Simulation summary

monoclinic sodium orthoantimonate (Na3SbO4) in P2/c, #13 by DFT (r2SCAN) -> atomic volume 12.1 Å³ per atom; vs measured: volume = 12.21 Å³/atom (diffraction)
tetragonal SrTh2N2F4 in I4/mmm, #139 by DFT (r2SCAN) -> atomic volume 16.1 Å³ per atom
tetragonal LiMgIn4 in P4/mmm, #123 by DFT (r2SCAN) -> atomic volume 22.8 Å³ per atom
cubic CaMoPt in F-43m, #216 by DFT (PBE) -> atomic volume 22.1 Å³ per atom
cubic Sr2YSbO6 in Fm-3m, #225 by r2SCAN+rVV10 -> atomic volume 14.2 Å³ per atom
rock-salt YAs in Fm-3m by r2SCAN+rVV10 -> atomic volume 24.4 Å³ per atom; vs measured: volume = 24.21 Å³/atom (diffraction)
tetragonal Zr2SnSb3 in P-4m2, #115 by DFT (r2SCAN) -> atomic volume 24.2 Å³ per atom
tetragonal LaW2O6 in P4/mmm, #123 by DFT (r2SCAN) -> atomic volume 13.4 Å³ per atom
tetragonal AgBCl4 in I-4, #82 by DFT (PBEsol) -> atomic volume 24.4 Å³ per atom
orthorhombic MgInPO4 in Pna2_1, #33 by DFT (r2SCAN) -> atomic volume 15.7 Å³ per atom
orthorhombic RaAcTl2 in Amm2, #38 by DFT (r2SCAN) -> atomic volume 40.8 Å³ per atom
SnCl3 in P312 by DFT (r2SCAN) -> atomic volume 33.0 Å³ per atom
trigonal HgGeTeO6 in P312, #149 by DFT (r2SCAN) -> atomic volume 12.4 Å³ per atom
tetragonal AgHg2InTe4 in I-42m, #121 by r2SCAN+rVV10 -> atomic volume 34.1 Å³ per atom
rhombohedral CsSiBr3 in R3m, #160 by r2SCAN+rVV10 -> atomic volume 34.4 Å³ per atom
rhombohedral CsGeF3 in R3m, #160 by r2SCAN+rVV10 -> atomic volume 20.3 Å³ per atom
trigonal Li4H3 in P-3m1, #164 by r2SCAN+rVV10 -> atomic volume 9.7 Å³ per atom
Hg3HfCl6 in P-1 by rev-vdW-DF2 -> atomic volume 26.8 Å³ per atom
tetragonal yttrium oxybromide (YOBr) in P4/nmm, #129 by r2SCAN+rVV10 -> atomic volume 20.1 Å³ per atom
tetragonal Cs2CrCl6 in I4/mmm, #139 by DFT (r2SCAN) -> atomic volume 30.2 Å³ per atom
CsAuH4 in I4/mcm by r2SCAN+rVV10 -> atomic volume 18.6 Å³ per atom
tetragonal LaBiO2Cl2 in P4/nmm, #129 by r2SCAN+D4 -> atomic volume 19.0 Å³ per atom
triclinic FeSi4P4 in P1, #1 by DFT (r2SCAN) -> atomic volume 15.9 Å³ per atom
MgGa2Br8 in C2/m by r2SCAN+rVV10 -> atomic volume 30.6 Å³ per atom